Simulation summary

| Compound | Symmetry | System | lab value | Theory | Energy of formation [eV per atom] |
|---|---|---|---|---|---|
| rhombohedral Re$_{2}$FeMn$_{2}$F$_{15}$ | R3c | - | - | r2SCAN+U | -2.6 |
| rhombohedral Mo$_{3}$CaP | R$\bar{3}$m | - | - | r²SCAN | -0.4 |
| monoclinic HfNiYN$_{3}$ | C2/m | - | - | r²SCAN | -1.4 |
| YTaF8 | P21/c | - | - | r2SCAN+rVV10 | -3.9 |
| rhombohedral ZrMgAs$_{2}$Se$_{6}$ | R3 | - | - | r2SCAN+rVV10 | -0.7 |
| MnTh2N4 | I4/mmm | - | - | r²SCAN | -1.5 |
| tetragonal BaTe$_{2}$ (barium ditelluride) | I4/mcm | - | - | r²SCAN | -1.4 |
| tetragonal RuCu$_{5}$O$_{4}$ | P4/mmm | - | - | r²SCAN | -0.4 |
| V2Pd3 | Immm | - | - | r²SCAN | -0.3 |
| rhombohedral WZrC$_{2}$ | R$\bar{3}$m | - | - | r²SCAN | -0.5 |
| trigonal Al$_{6}$CuPd$_{3}$Fe$_{2}$ | P$\bar{3}$m1 | - | - | GGA-PBEsol | -0.6 |
| trigonal Sn$_{2}$HgFe | P$\bar{3}$m1 | - | - | r²SCAN | 0.1 |
| trigonal ZrSi$_{2}$O$_{6}$ | P$\bar{3}$1m | - | - | r²SCAN | -3.2 |
| orthorhombic Co$_{2}$VTi$_{4}$B$_{12}$ | Immm | - | - | r²SCAN | -0.9 |
| TiPt5Te2 | I4/mmm | - | - | r2SCAN+rVV10 | -0.7 |
| Ru4B | Pbcm | - | - | r²SCAN | 0.0 |
| monoclinic MnReGe$_{2}$ | P2$_{1}$/m | - | - | r²SCAN | 0.0 |
| tetragonal V$_{2}$Ti$_{4}$Sc$_{2}$La$_{2}$Sr$_{5}$Sb$_{2}$O$_{17}$ | I4/mmm | - | - | r²SCAN | -3.1 |
| orthorhombic Ga$_{2}$Ba$_{2}$Se$_{5}$ | Pbca | - | - | r²SCAN | -1.5 |
| orthorhombic MoO$_{3}$ (molybdic oxide) | Cmcm | ISPIN = 1 | MoO3 (MoO3 type, Pnma): formation enthalpy = -745.6 kJ/mol (298 K) | r2SCAN+rVV10 | -2.1 |
| tetragonal CuSe (copper monoselenide) | P4/nmm | - | CuSe (P63/mmc): formation enthalpy = -39.6 kJ/mol (at 298 K, by calorimetry) | r2SCAN+rVV10 | -0.1 |
| trigonal In$_{2}$PtTe$_{5}$ | P$\bar{3}$m1 | - | - | r2SCAN+rVV10 | -0.4 |
| monoclinic RuTlO$_{4}$ | P2$_{1}$/c | - | - | r²SCAN | -0.9 |
| orthorhombic TiPd$_{2}$TlO$_{5}$ | Pmma | - | - | r²SCAN | -1.5 |
| YRhZnSi | Pnnm | - | - | r²SCAN | -0.8 |
| orthorhombic HfMn$_{2}$Se$_{4}$ | Cmmm | - | - | r2SCAN+rVV10 | -1.2 |
| tetragonal AlPO$_{4}$ (aluminum orthophosphate) | I4$_{1}$/a | ISPIN = 1 | AlPO4 (phase not stated): formation enthalpy = -1733.8 kJ/mol (single crystal, 298 K) | r²SCAN | -2.7 |
| orthorhombic BiCu$_{5}$Y$_{2}$ | Amm2 | - | - | r²SCAN | -0.2 |
| trigonal In$_{2}$Co$_{2}$Si$_{3}$ | P3 | - | - | r²SCAN | -0.2 |
| tetragonal CuPd$_{2}$Ni | P4/mmm | - | - | r²SCAN | 0.0 |
| monoclinic TaTi$_{2}$C | C2/m | - | - | r²SCAN | -0.5 |
| monoclinic V$_{3}$AuO$_{6}$ | P2$_{1}$ | - | - | r2SCAN+U | -2.1 |